{"formula": "ZrMnO3", "sg": "R-3", "case": "ε_[1-100] = +0.8%, uniaxial", "xc": "PBEsol", "remark": "doubtful", "electron effective mass [m_0]": 2.37}
{"formula": "thallium arsenic selenide (Tl3AsSe3)", "sg": "R3m", "xc": "r2SCAN", "lowest ω_opt(Γ) (< 0 if imaginary) [cm^-1]": 18.93}
{"formula": "nickel monosulfide (NiS)", "sg": "Fm-3m", "case": "ε_[111] = +1.5%, uniaxial", "xc": "PBE", "magnetic moment per atom [μB/atom]": 0.00}
{"formula": "ZnTi3", "sg": "Pmm2", "case": "-1.5% biaxial strain parallel to (001)", "xc": "PET-OMat-S (machine-learned potential)", "volume per atom [Å3/atom]": 16.3}
{"formula": "InGaAl4As6", "sg": "C222", "case": "+1.2% biaxial strain in the (001) plane", "xc": "r2SCAN", "calculated bandgap energy [eV]": 1.58}
{"formula": "cubic LaAlO3", "sg": "Pm-3m", "case": "-3% uniaxial strain along [001]", "xc": "MS2", "volume per atom [Å3/atom]": 10.6, "experiment": "unstrained LaAlO3 (Pm-3m): volume 11.11 Å³/atom (diffraction)"}
{"formula": "rhenium ditelluride (ReTe2)", "sg": "R3m", "xc": "rev-vdW-DF2", "DOS(E_F) [states/eV per atom]": 0.792, "average v_F [10⁵ m/s]": 2.562}
{"formula": "VHfSe4", "sg": "Cmmm", "case": "ε_[100] = +3%, uniaxial", "xc": "r2SCAN", "electronic DOS in a window of about ±0.2 eV centered on the Fermi energy [states/eV per atom]": 0.451, "spin polarization around the Fermi energy [%]": 83.17, "highest spin magnetic moment among all atomic sites [μB]": 1.513}
{"formula": "AlB2", "sg": "P6/mmm", "xc": "PBE", "lowest ω_opt(Γ) (< 0 if imaginary) [cm^-1]": 289.1}
{"formula": "ordered Sr0.5Ca0.5ZrO3", "sg": "Fm-3m", "xc": "PBEsol", "electron effective mass [m_0]": 0.50}
{"formula": "GeSe", "case": "sheet", "xc": "HSE06@PBE", "calculated smallest direct gap [eV]": 1.552}
{"formula": "GeNbAsO6", "sg": "P312", "xc": "PBE", "density [g/cm³]": 4.920, "mean NN distance [angstrom]": 1.946, "lattice constant a [angstrom]": 5.161, "c [angstrom]": 4.923, "average distance from the Ge site to its 6 nearest neighbors [angstrom]": 2.389}